DFT results

Compound  Symmetry  System  Functional  Remark  Result  expt.
Nb$_{2}$TiN$_{3}$  P-3m1, no. 164  -  r2SCAN  -  calculated energy band gap 0.00 eV  -
AlGaNP  R3m, no. 160  P = 10 GPa  PBE0  -  calculated energy band gap 0.94 eV  -
ReMo$_{2}$NbS$_{8}$  P-6m2, no. 187  -  PBE+D3(BJ)  -  magnetic moment per atom 0.03 μB per atom  -
InSc$_{2}$Y$_{2}$N$_{5}$  R3m, no. 160  uniaxially strained by -2.25% along [0001], zero transverse strain  PBEsol  -  average nearest-neighbor distance 2.297 Å; smallest first-neighbour distance of yttrium 2.341 Å; maximum first-shell bond length around yttrium 2.382 Å  -
Al4PAs3  Pmm2  -  PBEsol  -  unit-cell parameter a 3.982 Å; unit-cell parameter b 7.965 Å; lattice parameter c 5.618 Å; calculated density 3.389 g/cm^3; average nearest-neighbor distance 2.417 Å; smallest first-neighbour distance of arsenic 2.450 Å  -
In2GaAlO6  R3  -  LDA  -  orientationally averaged effective hole mass (harmonic average) 1.683 m0  -
fcc Pt  -  -  PBEsol  -  unit-cell parameter a 3.918 Å; calculated density 21.54 g/cm^3; average nearest-neighbor distance 2.771 Å; smallest first-neighbour distance of platinum 2.771 Å; maximum first-shell bond length around platinum 2.771 Å  a = 3.916 Å (fcc), density = 21.4 g/cm³ (cubic)
InAlP2  P-4m2  +1% uniaxial strain along [001]  PBEsol  -  wavenumber of the lowest-lying optical phonon at the Brillouin zone centre (negative if imaginary) 97.00 cm^-1; relative permittivity ε$_{r}$ (electronic contribution, averaged over directions) 9.561  -
MgCaGe  F-43m, no. 216  under biaxial strain of -3% in the (111) plane  PBEsol  -  strain energy 13.19 meV/atom; half-trace of the in-plane stress tensor (compression negative) -2.802 GPa  -
zinc-blende InSb  F-43m, no. 216  +3% biaxial strain in (001), no Poisson relaxation  PET-OMat-S (machine-learned potential)  -  strain energy 14.39 meV/atom; half-trace of the in-plane stress tensor (compression negative) 2.033 GPa  -
Bi$_{2}$MnTe$_{4}$  R-3m, no. 166  under biaxial strain of -3% in the (0001) plane  rev-vdW-DF2  -  magnetic moment per atom 0.71 μB per atom  -
RuKO$_{4}$  I4$_{1}$/a, no. 88  under biaxial strain of +3% in the (110) plane  PBEsol  -  lattice parameter c 12.96 Å; calculated density 3.280 g/cm^3; average nearest-neighbor distance 1.905 Å; smallest first-neighbour distance of ruthenium 1.730 Å; maximum first-shell bond length around ruthenium 1.730 Å; out-of-plane strain normal to (110) -2.174 %  unstrained RuKO4 (I41/a): a = 5.605, c = 12.76 Å (3.5 K, neutron powder diffraction), density = 3.32 g/cm³
B1 SiC  -  uniaxial [111] strain of +1.2%  PBE  -  unit-cell parameter a 4.072 Å; calculated density 3.943 g/cm^3; average nearest-neighbor distance 2.036 Å; smallest first-neighbour distance of silicon 2.036 Å; maximum first-shell bond length around silicon 2.036 Å; strain averaged over the two transverse directions -0.032 %  unstrained SiC (phase not stated): density = 3.21 g/cm³ (300 K)
AlN  F-43m, no. 216  -  LAK  -  volume 10.5 Å^3/atom  AlN (P63mc): volume = 10.43 Å³/atom (diffraction)
GeSi$_{6}$C$_{7}$  R3m, no. 160  -  PBE  -  calculated minimum direct energy gap 3.097 eV  -
WZrTe$_{8}$  P422, no. 89  -  revPBE  doubtful: it includes the strain energy of another functional's geometry  formation energy from the elements -0.23 eV per atom  -
WZ InAs  -  under biaxial strain of -3% in the (0001) plane  r2SCAN  without LO-TO splitting  highest phonon wavenumber at q = 0 (without LO–TO splitting) 225 cm^-1  InAs (P63mc): highest zone-centre phonon = 217.2 cm⁻¹ (nanostructure, 78 K, Raman scattering)
Sn$_{6}$GeSi$_{9}$  R3m, no. 160  uniaxial [11-20] strain of -0.5%  PET-MAD-S 1.6 (machine-learned potential)  -  volume 25.5 Å^3/atom  -
MoGeSi  P4/mmm  +1.5% biaxial strain in the (001) plane, other dimensions held  MACE-MPA-0 (machine-learned potential)  -  strain energy 9.113 meV/atom; half-trace of the in-plane stress tensor (compression negative) 6.371 GPa  -
cubic Laves phase Ir$_{2}$Sr  -  -  PET-MAD-S 1.6 (machine-learned potential)  without LO-TO splitting  highest phonon wavenumber at q = 0 (without LO–TO splitting) 170 cm^-1  -
Ge2Sn3  R-3m  -  r2SCAN  -  volume 30.5 Å^3/atom  -
Mn$_{2}$PdCo$_{3}$  P3m1, no. 156  under +6.75% shear between [0001] and [11-20]  PBEsol  -  density of electronic states g(E) within roughly 0.2 eV on either side of the Fermi level 1.276 states/eV per atom; spin polarisation of the electronic states near the Fermi level -34.24 %; maximum atom-resolved spin moment 1.717 Bohr magnetons; strain energy 14.33 meV/atom; shear stress σ$_{s}$ 5.910 GPa  -
Ta$_{5}$ZrC$_{6}$  P-3m1, no. 164  -  r2SCAN  -  volume 11.4 Å^3/atom  -
SnZrSe$_{4}$  -  freestanding sheet, -1.2% in-plane biaxial strain  PBEsol  without LO-TO splitting  highest phonon wavenumber at q = 0 (without LO–TO splitting) 247 cm^-1  -